Calculated properties

Crystal & Symmetry & Case & experimental value & Method & Volume [Å³/atom] \\
\hline
CsCl-type TiRu & - & pressure: 4 GPa & TiRu (Pm-3m) at ambient pressure: volume = 14.47 Å³/atom (diffraction) & SevenNet-l3i5 (machine-learned potential) & 14.4 \\
Ca2Ge & Pnma & -1% biaxial strain in the (001) plane & unstrained Ca2Ge (P63mc): volume = 31.39 Å³/atom (diffraction) & DFT-r2SCAN & 27.5 \\
TiMoS5 & Pmn21 & at 3 GPa & - & PET-MAD-S 1.6 (machine-learned potential) & 20.9 \\
tetragonal CsO2 & I4/mmm & +2% biaxial strain in the (001) plane & unstrained CsO2 (I4/mmm): volume = 24.55 Å³/atom (diffraction) & SCAN & 23.6 \\
Fe2Co2PdNi3 & Pmm2 & +3% biaxial strain in the (001) plane & - & DFT-PBEsol & 11.4 \\
strontium zirconate (SrZrO$_{3}$) & Imma, no. 74 & (001) biaxial strain, ε = -0.8% & unstrained SrZrO3 (Pnma): volume = 13.79 Å³/atom (diffraction) & DFT-PBE & 14.0 \\
body-centered cubic potassium & - & - & volume = 71.77 Å³/atom (66 K, diffraction) & PET-OMat-S (machine-learned potential) & 72.9 \\
Ti$_{3}$Co$_{3}$Ge$_{2}$Si & P$\bar{6}$2m, no. 189 & - & - & MACE-MPA-0 (machine-learned potential) & 13.5 \\
HfZr$_{2}$SnO$_{8}$ & Amm2, no. 38 & - & - & PET-OMat-S (machine-learned potential) & 11.6 \\
TiSi$_{2}$O$_{6}$ & C2, no. 5 & - & - & DFT-PBE & 15.4 \\
GaAlAsBi & I212121 & - & - & MS2 & 26.8 \\
rock-salt strontium telluride & Fm$\bar{3}$m, no. 225 & (001) biaxial strain, ε = +1.5% & - & SCAN & 38.6 \\
3R-calcium disilicide & - & - & CaSi2 (P-3m1): volume = 22.25 Å³/atom (diffraction) & DFT-PBEsol & 21.9 \\
AuCoSnF7 & Cmcm & - & - & PBE+U & 14.0 \\
Cs$_{2}$NaCoF$_{6}$ & R$\bar{3}$m, no. 166 & - & - & r2SCAN+rVV10 & 16.5 \\
ZrNbCSi & R3m, no. 160 & - & - & PET-OMAD-S (machine-learned potential) & 14.8 \\
tetragonal SrTiO3 & I4/mcm & - & volume = 11.84 Å³/atom (diffraction) & SevenNet-l3i5+D3(BJ) (machine-learned potential) & 12.0 \\
CdZnSe$_{2}$ & R3m, no. 160 & - & - & DFT-PBEsol & 25.3 \\
Ti$_{4}$CN$_{3}$ & R$\bar{3}$m, no. 166 & - & - & DFT-PBEsol & 9.5 \\
Mo$_{3}$WS$_{5}$Se$_{3}$ & P3m1, no. 156 & (0001) biaxial strain, ε = +0.8% & - & PBE+D3(BJ) & 18.4 \\
IrO2 & P42/mnm & -1% uniaxial strain along [001] & unstrained IrO2 (P42/mnm): volume = 10.68 Å³/atom (diffraction) & DFT-r2SCAN & 10.6 \\
zinc tin nitride (ZnSnN$_{2}$) & P$\bar{6}$m2, no. 187 & +1% axial strain in the [1$\bar{1}$00] direction & - & DFT-PBEsol & 12.8 \\
TiMoN & I4$_{1}$md, no. 109 & (001) biaxial strain, ε = +0.8% & - & DFT-PBE & 12.3 \\
Ni$_{2}$Ga$_{3}$ & P$\bar{3}$m1, no. 164 & - & volume = 13.89 Å³/atom (diffraction) & DFT-PBEsol & 13.6 \\